DFT results

We ran SevenNet-l3i5 (machine-learned potential) on AuIn3PAs3 (Amm2, No. 38) and found that its lowest optical phonon at the zone centre (negative if imaginary) is 25.60 cm⁻¹.
We ran GGA-PBEsol on TiP (P63/mmc) (remark: doubtful: the average over energy may be far from the value at the Fermi level itself, and can even change the other way) and found that its density of states within about 0.2 eV of the Fermi level is 0.353 states/eV per atom.
When ZnB4Pb (Pmmm, No. 47) is calculated with GGA-PBE, the density of states within about 0.2 eV of the Fermi level is 0.248 states/eV per atom.
When BAs (P63/mmc) is calculated with WC, the volume is 12 Å³ per atom. As measured, BAs (F-43m) has a volume of 13.63 Å³/atom (diffraction).